Calculated properties

We ran hybrid DFT (HSE06) on FeGa2Al6 (P-62m, hexagonal) and found that its transverse speed of sound in a polycrystal is 2.928 km/s and its elastic Debye temperature is 389.5 K.
When SrCuSe2 (Cmcm, orthorhombic) (+2.4% biaxial strain in the (001) plane, other dimensions held) is calculated with AM05, the density of states within about 0.2 eV of the Fermi level is 0.147 states/eV per atom.
We ran hybrid DFT (HSE06) on Cs2Ca2PAs (I-4m2) and found that its theoretical band gap is 2.3 eV.
When BeCd4S5 (I-4) is calculated with hybrid DFT (HSE06), the lattice constant a is 8.935 Å, the lattice constant c is 5.692 Å, the density is 4.524 g/cm³, the mean distance to the nearest neighbour is 2.333 Å, the shortest distance from Be to its first shell of neighbours is 2.135 Å and the longest distance from Be to its first shell of neighbours is 2.135 Å.
When AgAlGeO4 (I-4, tetragonal) (+2.4% biaxial strain in the (001) plane) is calculated with hybrid DFT (HSE06), the theoretical smallest direct gap is 2.591 eV.
We ran MACE-MPA-0 (machine-learned potential) on Fe6AlSnC2 (Fm-3m) (remark: without LO-TO splitting) and found that its top optical phonon is 584 cm-1.
We ran r²SCAN+rVV10 on C10H7F2N3O (P-1, triclinic) (at 1.5 GPa) and found that its theoretical smallest direct gap is 3.245 eV.
We ran SevenNet-l3i5 (machine-learned potential) on Sc4FeCo3 (P4/mmm, tetragonal) and found that its bulk modulus is 116 GPa.
When Fe3Co4Ga2 (P-3m1, trigonal) is calculated with EV93, the net moment is 1.4 μB/atom.
When Li3Ge (Fm-3m, cubic) is calculated with DFT (r2SCAN), the density of states within about 0.2 eV of the Fermi level is 0.321 states/eV per atom and the mean Fermi velocity is 7.806 10⁵ m/s.
When Mg2SiTe4 (I-42m, tetragonal) is calculated with DFT (PBEsol), the static permittivity is 9.
We ran r²SCAN+rVV10 on Co3CuAl4 (P3m1) and found that its elastic constant C13 is 87.30 GPa, its elastic constant C33 is 177.0 GPa, its elastic constant C44 is 48.96 GPa, its largest spin moment on one atom is 1.837 μB, its Poisson's ratio (Hill average) is 0.320 and its longitudinal speed of sound in a polycrystal is 5.978 km/s.
When In2GaYN4 (Amm2, orthorhombic) is calculated with DFT (r2SCAN), the volume is 15 Å³/atom.
When MnPd5 (Amm2, orthorhombic) (+1.5% uniaxial strain along [100]) is calculated with PBEsol+DMFT, the largest lasting moment of a d shell in the paramagnet is 4.146 μB and the largest instantaneous moment of a d shell is 4.218 μB.
We ran r²SCAN-L on tantalum nitride (TaN) (P6_3/mmc, hexagonal) and found that its theoretical band gap is 0.0 eV. As measured, TaN (ε, hexagonal B35) has a band gap of 0 eV (a metal, no gap).
We ran r²SCAN+SOC on Ta2Mn3Al (P4/mmm, tetragonal) and found that its net moment is 0.9 μB/atom.
When IrNi5 (C2/m, monoclinic) (+1.6% uniaxial strain along [001]) is calculated with PET-OMat-S (machine-learned potential), the energy relative to the unstrained cell is 2.186 meV/atom and the uniaxial stress, positive in tension is 3.724 GPa.
We ran DFT (r2SCAN) on lanthanum copper oxysulfide (LaCuOS) (P4/nmm, tetragonal) (on the lattice of LaCuOSe) (remark: without LO-TO splitting) and found that its top optical phonon is 446 cm-1.
When Mo3Al4 (I4/mmm, tetragonal) is calculated with DFT (PBEsol) (remark: without LO-TO splitting), the top optical phonon is 345 cm-1.
We ran hybrid DFT (HSE06) on PbCd2ZnSe4 (Pm) (Pm order with 46% unlike pairs) and found that its theoretical band gap is 1.1 eV.
We ran hybrid DFT (HSE06) on FeRuPt4Ni4 (P4mm, tetragonal) (+1.5% biaxial strain in the (110) plane, other dimensions held) (remark: doubtful) and found that its energy relative to the unstrained cell is -5.191 meV/atom and its mean in-plane stress, positive in tension is 4.166 GPa.
When Ti2Rh2Co2ZnAl (P-4m2) (P-4m2 order with 67% unlike pairs) is calculated with SevenNet-l3i5 (machine-learned potential), the energy relative to the P-4m2 order with 100% unlike pairs is 87.09 meV/atom.
When Li7TaO6 (R3) (+1.5% shear strain between [11-20] and [1-100]) is calculated with vdW-DF-C09 (remark: doubtful), the mean electron mass is 2.50 m_e.
We ran PBEsol+DMFT on YFeIn5 (P4/mmm) and found that its largest lasting moment of a d shell in the paramagnet is 1.075 μB, its largest instantaneous moment of a d shell is 2.000 μB and its mass enhancement of the quasiparticles is 1.952.
We ran PET-MAD-S 1.6 (machine-learned potential) on ordered Al0.8Ga0.2As (I-4, tetragonal) and found that its energy of formation is -0.6 eV/atom.
We ran PET-MAD-S 1.6 (machine-learned potential) on Nb3GaN (Cmcm) and found that its volume is 14 Å³/atom.
We ran hybrid DFT (HSE06) on CaSiF6 (R-3) (-1% uniaxial strain along [0001]) (remark: doubtful: the pseudopotential, basis or grid may have caused an error) and found that its lattice constant a is 5.540 Å and its density is 2.520 g/cm³. Experiment gives unstrained CaSiF6 (R-3) a = 5.35, c = 13.583 Å (laboratory powder X-ray diffraction). Experiment gives unstrained CaSiF6 (phase not stated) a density of 2.66 g/cm³ (291 K).
When CO2-III (Cmce) (at 4 GPa) is calculated with HSE06+D3, the volume is 12 Å³/atom. In experiments on CO2 (Pa-3) at ambient pressure, the volume is 14.82 Å³/atom (150 K, diffraction).
When chalcopyrite cadmium tin arsenide (I-42d, tetragonal) (+3% biaxial strain in the (001) plane, other dimensions held) is calculated with DFT (r2SCAN), the mean distance to the nearest neighbour is 2.683 Å, the shortest distance from Cd to its first shell of neighbours is 2.723 Å and the longest distance from Cd to its first shell of neighbours is 2.723 Å.
We ran DFT (PBEsol) on FeAg3 (Pm-3m, cubic) (remark: not the ground state; without LO-TO splitting) and found that its top optical phonon is 190 cm-1.
When Fe2Co (P-3m1, trigonal) (-1.2% biaxial strain in the (0001) plane) is calculated with WC, the density of states within about 0.2 eV of the Fermi level is 0.800 states/eV per atom, the mean Fermi velocity is 3.619 10⁵ m/s, the spin polarisation near the Fermi level is -28.80 %, the largest spin moment on one atom is 2.465 μB, the magnetocrystalline anisotropy (positive for an easy axis) is 0.090 meV/atom and the magnetocrystalline anisotropy per volume (positive for an easy axis) is 1.340 MJ/m³.
When orthorhombic silver aluminate (-1% biaxial strain in the (001) plane) is calculated with hybrid DFT (HSE06), the theoretical band gap is 2.4 eV. In the lab, unstrained AgAlO2 (Pna21) shows a band gap of 2.95 eV (powder).